Calculated properties

* BeCd3Te3Se [No. 160]: hybrid DFT (HSE06) crystal density 5.590 g/cm^3, mean nearest-neighbour distance 2.516 Å, unit-cell edge length a 8.823 Å, unit-cell edge length c 10.68 Å, average nearest-neighbor distance for selenium atoms 2.274 Å, average nearest-neighbor distance for tellurium atoms 2.487 Å
* NaLiPo [No. 129], substitutional P on the Po site, 1 in 8: DFT (r2SCAN) unit-cell edge length a 4.547 Å, unit-cell edge length c 7.520 Å, mean distance between the dopant and its 9 nearest neighbours 2.896 Å, atomic volume change ΔΩ/Ω0 -4.294 %
* Co2ZnAl3 [No. 123]: DFT (LDA) calculated band-gap energy 0.0 eV
* PdAl [No. 198], substitutional Zn on the Pd site, 1 in 16: r²SCAN+rVV10 (remark: doubtful) energy of substitution 1.3 eV
* LaNbO4 [P2/c], (010) surface, 17.0 Å film: hybrid DFT (HSE06) calculated lowest direct bandgap 5.136 eV; vs lab value: LaNbO4 (C2/c): optical gap = 4.35 eV (from a fit that allows for excitons, at an unstated temperature, by diffuse reflectance, on a powder)
* TiNi3Si8 [No. 166], substitutional Co on the Ni site (site 2 of 2), 1 in 12: DFT (LDA) density of states N(E) averaged over approximately EF ± 0.4 eV 0.380 states/eV per atom
* Hf2ZrPt2Se10 [Cm]: r²SCAN+D3(BJ) cell volume per atom 24 A^3/atom
* alpha-silicon nitride [No. 159], substitutional Cd on the Si site (site 2 of 2), 1 in 12: TM (remark: doubtful: the moment doesn't fit the electron count, so bands are partly filled on this k-mesh) total magnetization of the cell 1.507 μB, maximum local spin moment 0.342 μB
* Y6PSb5 [No. 12]: DFT-PBEsol cell volume per atom 27 A^3/atom
* Heusler HfNi2Al [No. 225], (110) surface, 10.6 Å film: WC (remark: doubtful: it includes the strain energy of another functional's geometry) surface energy per unit area 1.9 J m-2
* Na2AuSn3 [No. 194], substitutional In on the Na site (6-fold site), 1 in 8: DFT (r2SCAN) energy of substitution 1.2 eV
* KFeO3 [No. 166]: PET-OMat-S (machine-learned potential) elastic constant C44 16.54 GPa, maximum zone-centre phonon frequency ω_max of the modelled cell 514.3 1/cm, VRH Poisson's ratio 0.263, polycrystalline longitudinal elastic wave velocity vl 4.781 km s⁻¹, transverse elastic wave velocity in the polycrystal 2.712 km s⁻¹, elastic Debye temperature θD 369.8 K